Computed values

MnFe2O4 (manganese iron oxide) (P-1)
functional: r²SCAN+U
computed energy band gap: 0.20 eV
experimental value: MnFe2O4 (Fd-3m): optical gap = 1.5 eV (nanostructure, 6 nm, diffuse reflectance)

intermetallic Mn4FeBe7 (P-3m1)
functional: DFT (r2SCAN)
computed energy band gap: 0.00 eV

Ba2LuNbO6 (barium lutetium niobium oxide) (C2/m)
functional: DFT (r2SCAN)
computed energy band gap: 3.48 eV

SrBeI4 (strontium beryllium iodide) (P4/nbm)
functional: hybrid DFT (HSE06)
computed energy band gap: 4.26 eV

Cs3AuPbGe3 (Pmm2)
functional: hybrid DFT (HSE06)
computed energy band gap: 0.96 eV

RbScZrO4 (rubidium scandium zirconium oxide) (P21/m)
functional: r²SCAN+rVV10
computed energy band gap: 4.75 eV

TlInTe2 (I-4m2)
functional: DFT (r2SCAN)
computed energy band gap: 0.64 eV
experimental value: TlInTe2 (I4/mcm): band gap = 0.86 eV (indirect)

intermetallic TbPd2Zn (Fm-3m)
functional: DFT-PBE
remark: 4f levels left out
computed energy band gap: 0.00 eV

ScOF (Pbcm)
functional: hybrid DFT (HSE06)
computed energy band gap: 6.30 eV

LiLu5S8 (lithium lutetium sulfide) (C2/m)
functional: an optimally tuned hybrid with spin-orbit coupling
computed energy band gap: 2.76 eV

CaCu2O2 (I-42d)
functional: hybrid DFT (HSE06)
computed energy band gap: 2.80 eV

BaLu2ZnO5 (barium lutetium zinc oxide) (Immm)
functional: DD-r²SCANH with spin-orbit coupling
computed energy band gap: 4.84 eV